DFT results

Formula & Symmetry & System & Theory & Remark & Volume [Å³/atom] & measured \\
\hline
Sc2O3 & P-3m1 & - & PBE & - & 11.2 & Sc2O3 (Ia-3): volume = 11.89 Å³/atom (296 K, diffraction) \\
Al2B2N3Sb & Amm2 & at 8 GPa & LDA & - & 12.5 & - \\
InAuBaAs2 & P3m1 & - & rev-vdW-DF2 & - & 28.0 & - \\
Ga2PAs & P3m1 & +3% biaxial strain parallel to (0001) & GFN1-xTB (tight binding) & - & 24.2 & - \\
SnZrBa2O6 & Fm-3m & - & RPBE & - & 15.4 & - \\
Al3Ga2InN6 & Cm & uniaxial [001] strain of +1% & PET-OMAD-S (machine-learned potential) & - & 11.6 & - \\
Sn2GeSi & P-4m2 & under 6 GPa & PET-MAD-S 1.6 (machine-learned potential) & - & 25.7 & - \\
4H-Ag & P63/mmc & - & PBEsol & - & 16.7 & volume = 18.04 Å³/atom (diffraction) \\
InAgSSe & P3m1 & - & PBE+D3(BJ) & - & 26.3 & - \\
zirconium oxide (ZrO2) & P42/nmc & - & PBE & - & 11.6 & volume = 11.13 Å³/atom (diffraction) \\
VTiS2Se2 & P3m1 & - & PBE+D3(BJ) & - & 18.8 & - \\
Sn2MgO3 & Cmc21 & - & PBEsol & - & 16.9 & - \\
NiWO4 & P2/c & spins alternating (001) planes & PBEsol & - & 10.4 & NiWO4 (P2/c): volume = 10.65 Å³/atom (diffraction) \\
GaBP2 & P3m1 & +0.8% biaxial strain parallel to (0001) & PBEsol & - & 15.8 & - \\
TlGaS2 & P-6m2 & - & LDA & - & 23.3 & - \\
Mn2FeAgO6 & R3 & - & SevenNet-l3i5 (machine-learned potential) & - & 10.9 & - \\
zinc indate (ZnIn2O4) & Pnma & under 4.5 GPa & SevenNet-0 (machine-learned potential) & - & 12.9 & - \\
3C-carborundum & F-43m & +2.25% biaxial strain parallel to (110) & EDIP (force field) & - & 10.7 & unstrained SiC (F-43m): volume = 10.35 Å³/atom (diffraction) \\
Zr2HfLi & Pmm2 & under 6 GPa & PET-OMat-S (machine-learned potential) & - & 20.0 & - \\
AlGa3Sb4 & Amm2 & uniaxial [010] strain of -1% & PBE & - & 30.1 & - \\
Pb2CGe & Cm & -1% biaxial strain parallel to (100) & PET-MAD-S 1.6 (machine-learned potential) & - & 24.2 & - \\
HfK4CO6 & Imm2 & - & r2SCAN & - & 17.6 & - \\
Ge2BiSbTe5 & Cm & +1% biaxial strain in the (010) plane & PBE & - & 33.7 & - \\
Mn2SeTe & P-6m2 & - & LDA & - & 19.4 & - \\
SbAlPAs & Pmm2 & - & PBEsol & - & 25.2 & - \\
tetragonal perovskite monostrontium ruthenate & I4/mcm & -3% biaxial strain parallel to (001) & PBEsol & doubtful & 11.5 & unstrained SrRuO3 (Pnma): volume = 12.08 Å³/atom (diffraction) \\
VLiCs2S4 & Fddd & - & MACE-MPA-0 (machine-learned potential) & - & 33.0 & volume = 29.98 Å³/atom (diffraction) \\
indium(III) nitride (InN) & - & - & PET-MAD-S 1.6 (machine-learned potential) & - & 15.5 & volume = 15.39 Å³/atom (diffraction) \\
Ga2Al2P3As & Pm & under 1.5 GPa & GFN1-xTB (tight binding) & - & 21.6 & - \\
VSiC2 & P3m1 & - & r2SCAN & - & 10.9 & - \\
rock-salt SrS & Fm-3m & - & AM05 & - & 27.0 & volume = 27.26 Å³/atom (diffraction) \\
RuNb & P4/mmm & uniaxial [110] strain of +2.4% & PET-OMat-S (machine-learned potential) & - & 16.2 & unstrained RuNb (P4/mmm): volume = 15.21 Å³/atom (diffraction) \\